DFT results

Task: estimate the MACE-MPA-0 (machine-learned potential) result for ordered Na₀.₇₅Li₁.₂₅O (P-43m).
Answer: highest Gamma-point phonon wavenumber of the calculated cell 503.5 1/cm

Task: estimate the DFT (PBEsol) result for a gallium-for-silicon substitution in GeSi₂O₆ (C2) (on 1 of 8 sublattice sites).
Answer: unit-cell parameter a 8.688 Å, lattice parameter b 4.957 Å, c-axis length 5.513 Å, doped-site bond distance d_avg, averaged over the 4 nearest neighbours 1.824 Å and per-atom volume change ΔV/V0 1.694 %

Task: estimate the DFT (PBE) result for α-Si₃N₄.
Answer: calculated largest spacing between adjacent energy levels near the Fermi level 4.688 eV and calculated HOMO-LUMO energy gap ΔEHL 4.688 eV
In experiments on Si3N4 (P31c), the optical gap is 5.6 eV (powder, diffuse reflectance edge).

Task: estimate the MACE-MPA-0 (machine-learned potential) result for ScBi₂AlO₆ (R3).
Answer: volume 13.5 A^3/atom

Q: What does MACE-MPA-0 (machine-learned potential) give for Pb3ZrHfSnO9 (Cm)?
A: The volume is 14.8 A^3/atom.

Task: estimate the r2SCAN meta-GGA result for the (010) ordered Sn₀.₅Ge₀.₅N surface (Ima2) (7.7 Å thick film) (remark: doubtful: it includes the strain energy of another functional's geometry).
Answer: surface energy γ 1.18 J m⁻²

Task: estimate the DFT (PBE) result for a rubidium-for-cesium substitution in CsLiSO₄ (P6₃) (on 1 of 4 sublattice sites).
Answer: unit-cell parameter a 5.466 Å, c-axis length 9.026 Å, doped-site bond distance d_avg, averaged over the 9 nearest neighbours 3.158 Å and per-atom volume change ΔV/V0 -1.681 %

Task: estimate the DFT (PBEsol) result for MgHg2Zn3O6 (C2).
Answer: unit-cell parameter a 10.77 Å, lattice parameter b 4.735 Å, c-axis length 6.762 Å, mass density 7.347 g/cm3, average nearest-neighbor distance ⟨dNN⟩ 2.022 Å and lattice angle β of the conventional cell 109.9 deg